Calculated properties

Ag₆Au₂In in Immm, #71 / DFT (LDA) / density of states within about 0.2 eV of the Fermi energy 0.266 states/eV per atom
Al₃Fe₂Pt in P4/mmm, #123, -1% uniaxial deformation along [100] / r²SCAN+rVV10 / density of states within about 0.2 eV of the Fermi energy 0.550 states/eV per atom / spin polarization near the Fermi level -50.42 % / highest spin magnetic moment among all atomic sites 0.322 Bohr magnetons
wurtzite LiBr in P63mc / GW (G₀W₀@PBE) / calculated smallest direct gap 7.348 eV [lab value: LiBr (NaCl structure, Fm-3m): band gap 7.6 eV]
Cu₂HgSSe₃Si in Cm, #8 / DFT (PBEsol) / compression modulus 72 GPa
AlAs₂GaIn₂Sb₂ in Cm, #8, -1.6% uniaxial deformation along [001] / DFT (r2SCAN) / largest Al–ligand distance in the first coordination shell 2.719 Å / ⟨ε_⊥⟩ 0.409 %
NbS in I4₁md, #109 / DFT (LDA) / density of states within about 0.2 eV of the Fermi energy 0.547 states/eV per atom / average Fermi velocity 4.764 10⁵ m/s / energy per atom referenced to the NiAs-type structure 7.31 meV/atom / arithmetic mean of the Voigt and Reuss shear moduli 107.8 GPa / E_VRH 275.9 GPa / Hill-averaged Poisson ratio 0.280
Co₂Nb₃PtSi₃ in P3m1, #156 / DFT (r2SCAN) / E_form -0.38 eV atom⁻¹
C₁₄H₁₈Br₂At₂N₂ in P-1, #2, at 4.5 gigapascals / hybrid DFT (HSE06) (remark: doubtful: the cell isn't fully relaxed) / calculated smallest direct gap 3.213 eV / hole effective mass (harmonic mean over directions) 1.302 m_e
AsMnNaO₄ in I-4, #82 / SevenNet-0 (machine-learned potential) / compression modulus 35 GPa
Ti3AsO2 in P-3m1, on the lattice of Ti3PO2 / OFR2 / density of states within about 0.2 eV of the Fermi energy 0.752 states/eV per atom
Co₄Ta₂W₃ in P-3m1, #164 / DFT (PBEsol) / density of states within about 0.2 eV of the Fermi energy 1.156 states/eV per atom / spin polarization near the Fermi level -18.62 % / highest spin magnetic moment among all atomic sites 1.445 Bohr magnetons
UBC in Cmcm, +2.4% biaxial strain in the (001) plane / DFT (r2SCAN) / volume 12.2 Å^3/atom
LaO₄Y₂ in Cmcm, #63, (001) in-plane biaxial strain of -1.5% / MACE-MPA-0 (machine-learned potential) / strain energy 4.533 meV/atom / direction-averaged in-plane stress σ_ip (positive for tension) -3.221 GPa
BaFScTe₂ in P4/mmm, #123 / DFT (PBEsol) (remark: without LO-TO splitting) / highest Γ-point phonon frequency 327 cm-1
L12 Ni3Sn in Pm-3m, +0.5% biaxial strain in the (001) plane / optB88-vdW / volume 13.1 Å^3/atom [lab value: unstrained Ni3Sn (Pm-3m): volume 13.03 Å³/atom (diffraction)]
LiO₆Ti₂Y in R3, #146, +1% uniaxial deformation along [11-20] / hybrid DFT (HSE06) (remark: doubtful) / CBM effective mass 1.77 m_e
BaH₄O₄P₂ in Ccce, #68 / r²SCAN+D4 / calculated smallest direct gap 5.722 eV
CdPb₄Se₂Te₃ in R3m, #160 / DFT (PBEsol) (remark: doubtful: the gap is so narrow that the bands may be inverted) / hole effective mass (harmonic mean over directions) 0.505 m_e
H3GaNF3 in Aem2, +1.5% biaxial strain in the (010) plane / DFT (r2SCAN) / volume 9.1 Å^3/atom [lab value: unstrained H3GaNF3 (Aem2): volume 9.14 Å³/atom (diffraction)]
Zr4NO in I41md / MACE-MPA-0 (machine-learned potential) / second-order elastic constant C11 287.5 GPa / second-order elastic constant C12 125.6 GPa / second-order elastic constant C13 116.9 GPa / second-order elastic constant C33 274.2 GPa / second-order elastic constant C44 89.56 GPa
AgAu₂CuSn₂ in Immm, #71, -1% uniaxial deformation along [100] / DFT (r2SCAN) / largest Cu–ligand distance in the first coordination shell 3.060 Å / ⟨ε_⊥⟩ 0.384 %
Y2TaMoCSi2 in Cm / PET-OMat-S (machine-learned potential) / compression modulus 137 GPa
NiRu₅W₂ in Amm2, #38 / MACE-MPA-0 (machine-learned potential) / arithmetic mean of the Voigt and Reuss shear moduli 136.0 GPa / E_VRH 359.8 GPa / Hill-averaged Poisson ratio 0.323 / isotropic aggregate V_P 6.146 km/s / v_t (polycrystal) 3.144 km/s / θ_D from elastic constants 434.4 K
gamma-CuTi / PBEsol+D3(BJ)-ATM / density of states within about 0.2 eV of the Fermi energy 0.580 states/eV per atom / average Fermi velocity 4.060 10⁵ m/s